{"compound": "wurtzite magnesium telluride", "system": "(11-20) biaxial strain, ε = +1%", "method": "HSE03", "calculated minimum direct band gap [eV]": 2.978, "experiment": "unstrained MgTe (β, wurtzite, P63mc): band gap 3.49 eV (direct)"}
{"compound": "2H epsilon-gallium selenide", "method": "HSE06@PBE", "calculated minimum direct band gap [eV]": 1.526, "experiment": "smallest direct gap 2.03 eV (ε, single crystal, 300 K, from excitonic lineshape fit to absorption edge, E perpendicular to c, optical absorption)"}
{"compound": "NaCl-type cadmium sulfide", "method": "PBE0@PBE", "calculated minimum direct band gap [eV]": 3.151, "experiment": "CdS (greenockite, P63mc): band gap 2.4 eV"}
{"compound": "WMoSeTe3", "space_group": "P3m1", "method": "LDA", "calculated minimum direct band gap [eV]": 0.699}
{"compound": "LiAlI4", "system": "sheet", "method": "HSE06", "calculated minimum direct band gap [eV]": 2.817}
{"compound": "In2GaAl2Sb5", "space_group": "Imm2, orthorhombic", "method": "WC", "calculated minimum direct band gap [eV]": 0.299}
{"compound": "SnBiSbTe4", "system": "ultrathin sheet", "method": "revTPSS", "calculated minimum direct band gap [eV]": 0.880}
{"compound": "BAs", "system": "sheet", "method": "GFN1-xTB (tight binding)", "calculated minimum direct band gap [eV]": 0.476}
{"compound": "GaAlN2", "space_group": "P3m1, trigonal", "system": "under uniaxial strain of -1.5% in the [1-100] direction", "method": "GW (G0W0@LDA)", "calculated minimum direct band gap [eV]": 4.334}
{"compound": "cubic cesium niobate", "method": "PBEsol", "calculated minimum direct band gap [eV]": 1.303}
{"compound": "Ga2AlAs3", "space_group": "Imm2, orthorhombic", "system": "(001) biaxial strain, ε = -0.8%", "method": "HSE06@PBE", "calculated minimum direct band gap [eV]": 1.660}
{"compound": "Zn3InGaO6", "space_group": "R3m, rhombohedral", "method": "mBJ", "calculated minimum direct band gap [eV]": 2.735}
{"compound": "InGaO3", "space_group": "Cm, monoclinic", "system": "+2% uniaxial deformation along [010], cell otherwise fixed", "method": "PBE", "calculated minimum direct band gap [eV]": 1.228, "experiment": "unstrained InGaO3 (β-Ga2O3 type, C2/m): band gap 3.3 eV (approximate)"}
{"compound": "zinc metasilicate", "space_group": "Ibam, orthorhombic", "system": "(100) biaxial strain, ε = +2%", "method": "PBE", "calculated minimum direct band gap [eV]": 3.561}
{"compound": "WSeTe", "system": "ultrathin sheet", "method": "HSE06", "calculated minimum direct band gap [eV]": 1.901}
{"compound": "RbBe2BO3F2", "space_group": "R32, rhombohedral", "system": "under uniaxial strain of -1% in the [0001] direction", "method": "HSE06@PBE", "calculated minimum direct band gap [eV]": 7.972, "experiment": "unstrained RbBe2BO3F2 (R32): optical gap 8.18 eV (UV absorption edge)"}
{"compound": "alpha-bismuth triborate", "system": "under uniaxial strain of -2.4% in the [001] direction", "method": "HSE06", "calculated minimum direct band gap [eV]": 5.776}
{"compound": "BaSrHf2O6", "space_group": "Fm-3m", "method": "PBE0@PBE", "calculated minimum direct band gap [eV]": 6.163}
{"compound": "AlB3N2As2", "space_group": "Pmm2", "method": "r2SCAN+rVV10", "calculated minimum direct band gap [eV]": 1.152}
{"compound": "Au2BrCl", "space_group": "I41md", "method": "PBE+D3(BJ)", "calculated minimum direct band gap [eV]": 1.602}
{"compound": "Sn2Ge2SSe3", "space_group": "Pm", "system": "+2.4% uniaxial strain along [100]", "method": "rev-vdW-DF2", "calculated minimum direct band gap [eV]": 0.894}
{"compound": "GeSi3", "space_group": "P3m1, trigonal", "system": "+1.6% uniaxial deformation along [0001], cell otherwise fixed", "method": "PBE0@PBE", "calculated minimum direct band gap [eV]": 1.921}
{"compound": "GaAl2B3As6", "space_group": "P3m1, trigonal", "method": "HSEsol", "calculated minimum direct band gap [eV]": 0.879}
{"compound": "SnPt2Se6", "system": "ultrathin sheet, using the SnPt2S6 cell parameters", "method": "GLLB-SC", "calculated minimum direct band gap [eV]": 1.722}